Na<sub>2</sub>VNbO<sub>6</sub> (space group Fm-3m) | r²SCAN | volume 11 Å³/atom
CaSrHf2O6 (space group P4/mmm) | PBEsol | volume 14 Å³/atom
CaPtCdSn (space group Amm2), -3% biaxial strain in the (010) plane | MACE-MPA-0 (machine-learned potential) | volume 22 Å³/atom
ordered Hf<sub>0.5</sub>Zr<sub>0.5</sub>SnSe<sub>4</sub> (space group C2) | PBEsol | volume 30 Å³/atom
Sn<sub>2</sub>SiC (space group R3m), at 6 gigapascals | rev-vdW-DF2 | volume 19 Å³/atom
Tl<sub>2</sub>InI<sub>3</sub> (space group Cmmm), at 4.5 gigapascals | LDA | volume 30 Å³/atom
SnGeSiN4 (space group Pm) | PBE | volume 13 Å³/atom
Cd2ZnTe3 (space group I-4m2), -3% uniaxial strain along [001] | PBE+D3(BJ) | volume 32 Å³/atom
zinc-blende ZnS | PBE | volume 20 Å³/atom; vs observed: volume = 19.78 Å³/atom (diffraction)
ordered Sn<sub>0.0625</sub>Ge<sub>0.0625</sub>Si<sub>0.875</sub> (space group P-42m), (001) plane strained biaxially by -0.8% | PET-OMat-S (machine-learned potential) | volume 21 Å³/atom
Pt7NiGeSi7 (space group Pm), -1.2% uniaxial strain along [010] | PBE | volume 15 Å³/atom
RuCoNi (space group P3m1), +2% biaxial strain in the (0001) plane | PET-OMat-S (machine-learned potential) | volume 12 Å³/atom
Ca<sub>2</sub>LaTaO<sub>6</sub> (space group I4/m) | PBE | volume 15 Å³/atom
NiAgCuIn (space group Pmmm) | vdW-DF-cx | volume 15 Å³/atom
ordered Ge<sub>0.2</sub>Si<sub>0.8</sub>C (space group R3m) | GFN1-xTB (tight binding) | volume 11 Å³/atom
ordered Mg<sub>0.2</sub>Zn<sub>0.8</sub>Te (space group R3m) | MACE-MPA-0+D3(BJ) (machine-learned potential) | volume 30 Å³/atom
WNb3C2N2 (space group Pm) | MACE-MPA-0 (machine-learned potential) | volume 11 Å³/atom
beta-Sn3N4 (space group P63/m) | PBE | volume 17 Å³/atom
Sr2HfTiO6 (space group P4/mmm) | MACE-MPA-0 (machine-learned potential) | volume 13 Å³/atom
LaYAl4 (space group F-43m) | rev-vdW-DF2 | volume 22 Å³/atom
SrNaIn<sub>2</sub> (space group Fm-3m) | PBE | volume 31 Å³/atom
Ba<sub>2</sub>S<sub>3</sub> (space group I4<sub>1</sub>md) | vdW-DF-cx | volume 28 Å³/atom
Ba<sub>2</sub>TiSnO<sub>6</sub> (space group P4mm), ε_[110] = +1.5%, uniaxial | PET-MAD-S 1.6+D3(BJ) (machine-learned potential) | volume 14 Å³/atom
AlBNAs (space group R3m), (0001) plane strained biaxially by -1.5% | PBE | volume 12 Å³/atom
MgZn<sub>2</sub>SeTe<sub>2</sub> (space group Imm2), (001) plane strained biaxially by -0.8% | PBEsol | volume 27 Å³/atom
Ti<sub>2</sub>MoN<sub>3</sub> (space group I4/mmm), at 16 gigapascals | PBE | volume 9 Å³/atom
LaGe2SbTe5 (space group P3m1) | rev-vdW-DF2 | volume 31 Å³/atom
C<sub>3</sub>GeSi<sub>6</sub> (space group R3m) | PBEsol | volume 14 Å³/atom
ErLiH<sub>2</sub>F<sub>2</sub> (space group R3m), at 8 gigapascals | PET-OMat-S (machine-learned potential) | volume 11 Å³/atom
NbRu<sub>3</sub>Al<sub>2</sub> (space group Cmmm), ε_[001] = +3.6%, uniaxial | MACE-MPA-0 (machine-learned potential) | volume 15 Å³/atom
GaN (space group P63/mmc), at 10 GPa | SCAN | volume 11 Å³/atom; vs observed: GaN (P63mc) at ambient pressure: volume = 11.52 Å³/atom (diffraction)
TaVRu<sub>2</sub> (space group P4/mmm), (001) plane strained biaxially by -0.75% | PBEsol | volume 14 Å³/atom